{"compound": "orthorhombic Ti2N2O", "space_group": "#36", "system": "(010)-oriented surface, t_film = 12.0 Å", "method": "DFT (PBEsol)", "electron affinity [eV]": 2.64}
{"compound": "orthorhombic Cu2GeSe3", "space_group": "Imm2", "method": "DFT-LDA", "cell volume per atom [Å³/atom]": 21.3, "observed": "Cu2GeSe3 (Cc): volume = 21.48 Å³/atom (293 K, diffraction)"}
{"compound": "cubic Laves phase Au2Bi", "method": "DFT (PBEsol)", "electronic density of states near the Fermi level (within about 0.4 eV) [states/eV per atom]": 0.246}
{"compound": "monoclinic WReS3Te", "space_group": "#11", "system": "Se_S (site 3 of 3), 1/12 substitution", "method": "DFT (PBEsol)", "electronic density of states near the Fermi level (within about 0.4 eV) [states/eV per atom]": 0.376}
{"compound": "ε-Au3In", "system": "(100)-oriented surface, t_film = 9.4 Å", "method": "DFT (PBEsol)", "surface formation energy [J m-2]": 0.85}
{"compound": "monoclinic W2MoSi6", "space_group": "#12", "system": "Ni_Si (next to 2 Mo, 5 Si and 3 W), 1/30 substitution", "method": "r2SCAN+rVV10", "remark": "doubtful: it includes the strain energy of another functional's geometry", "substitution energy [eV]": 1.66}
{"compound": "Sc2GaN3", "space_group": "Cmc21", "system": "(100) surface, 5.4 Å film", "method": "HSE06 hybrid DFT", "E_vac − E_VBM [eV]": 3.67}
{"compound": "monoclinic As2Sb2Se3Te3", "space_group": "#8", "system": "two-dimensional crystal, number of layers: 1", "method": "PBE+D3(BJ)", "remark": "doubtful", "E_vac − E_VBM [eV]": 4.56}
{"compound": "trigonal LuF3", "space_group": "#164", "system": "(10-10)-oriented surface, t_film = 13.4 Å", "method": "HSE06@PBE", "calculated Eg [eV]": 9.50}
{"compound": "α-quartz SiO2", "system": "(0001)-oriented surface, t_film = 5.5 Å", "method": "rSCAN", "E_vac − E_VBM [eV]": 8.65, "observed": "SiO2 (amorphous): ionisation energy = 9.4 eV"}
{"compound": "monoclinic Ga5AlP3As3", "space_group": "#6", "method": "DFT (PBEsol)", "average distance from P to its 4 nearest neighbors [Å]": 2.376}
{"compound": "Hf3Ti5Si8", "space_group": "Pm", "method": "DFT (PBEsol)", "unit-cell parameter a [Å]": 8.305, "length of lattice vector b [Å]": 3.672, "c [Å]": 8.340, "β (conventional cell) [degrees]": 105.0}
{"compound": "WMo3S8", "space_group": "Cm", "method": "PET-OMat-S+D3(BJ) (machine-learned potential)", "bulk modulus B0 [GPa]": 59}
{"compound": "PbSnSe2Te", "space_group": "R3m", "method": "rVV10", "cell volume per atom [Å³/atom]": 30.2}
{"compound": "monoclinic ordered In0.8Al0.2As", "space_group": "#8", "system": "(010)-oriented surface, t_film = 8.6 Å", "method": "DFT (PBEsol)", "electron affinity [eV]": 4.11}
{"compound": "InGa3Al2N6", "space_group": "Cm", "system": "neutral N vacancy (next to 2 Al and 2 Ga), 36-atom cell, from the pure elements", "method": "DFT (PBEsol)", "E_f [eV]": 4.51}
{"compound": "Ge2SSe", "space_group": "Pmc21", "system": "sheet, 1 layer", "method": "HSE06@PBE", "E_vac − E_VBM [eV]": 4.90, "observed": "Ge2SSe (alloy, Pnma): ionisation energy = 5.6 eV (XPS)"}
{"compound": "OsSe2", "system": "film, in (001) orientation,, approximately 9 Å thick", "method": "optB88-vdW", "E_vac − E_VBM [eV]": 5.01}
{"compound": "orthorhombic ZrTe5", "space_group": "#63", "method": "PET-OMat-S+D3(BJ) (machine-learned potential)", "ΔEf [eV/atom]": -0.48}
{"compound": "orthorhombic HfTi2NbN4", "space_group": "#25", "system": "neutral Vac_Ti (site 2 of 2), 32-atom host supercell", "method": "DFT (PBEsol)", "electronic density of states near the Fermi level (within about 0.4 eV) [states/eV per atom]": 0.337}
{"compound": "triclinic SnGe4Si7", "space_group": "#1", "method": "HSE06@PBE", "calculated largest gap near EF [eV]": 0.780, "calculated occupied-unoccupied gap [eV]": 0.780}
{"compound": "Sc4InN5", "space_group": "I4/mmm", "system": "(110) surface, 4.6 Å film", "method": "revPBE", "E_vac − E_VBM [eV]": 3.42}
{"compound": "cubic HgMnO3", "space_group": "#221", "system": "Ag_Hg, x_Ag = 25%", "method": "DFT (PBEsol)", "total magnetic moment per cell [μ_B]": 10.98, "largest atomic spin magnetic moment [μ_B]": 2.411}
{"compound": "PdNi3Si4", "space_group": "P21/m", "method": "DFT (PBE)", "electronic density of states near the Fermi level (within about 0.4 eV) [states/eV per atom]": 0.308}
{"compound": "tetragonal HfO2", "space_group": "#137", "method": "HSE06 hybrid DFT", "calculated Eg [eV]": 6.33, "observed": "HfO2 (phase not stated): band gap = 5.68 eV"}
{"compound": "hexagonal HfMoN2", "space_group": "#187", "system": "neutral Vac_N, 36-atom host supercell", "method": "DFT (PBE)", "electronic density of states near the Fermi level (within about 0.4 eV) [states/eV per atom]": 0.475}
{"compound": "3R-MoS2", "space_group": "#160", "method": "HSE06@PBE", "calculated Eg [eV]": 1.23}
{"compound": "orthorhombic FeSb2", "space_group": "#58", "system": "(010)-oriented surface, t_film = 13.0 Å", "method": "MACE-MPA-0 (machine-learned potential)", "surface formation energy [J m-2]": 0.88}
{"compound": "PbTe", "system": "film, in (010) orientation,, ~8 Å thick, outermost Te replaced by S", "method": "HSEsol", "E_vac − E_VBM [eV]": 5.16}
{"compound": "B1 ZnO", "system": "(110)-oriented surface, t_film = 6.1 Å", "method": "DFT (PBE)", "average nearest-neighbor distance [Å]": 2.020, "z_max − z_min of the slab's atomic positions [Å]": 4.492, "smallest interatomic separation [Å]": 2.017}
{"compound": "monoclinic PdTiMoS6", "space_group": "#8", "system": "Sb_S (site 4 of 6), 1/18 substitution", "method": "r2SCAN+D3(BJ)+SOC", "remark": "doubtful: it includes the strain energy of another functional's geometry", "substitution energy [eV]": 0.87}
{"compound": "CdI2-type FeBr2", "system": "two-dimensional crystal, 5-layer-thick film", "method": "rev-vdW-DF2", "average nearest-neighbor distance [Å]": 2.602, "vertical height h between the lowest and highest atoms [Å]": 28.02, "average interlayer spacing [Å]": 6.250}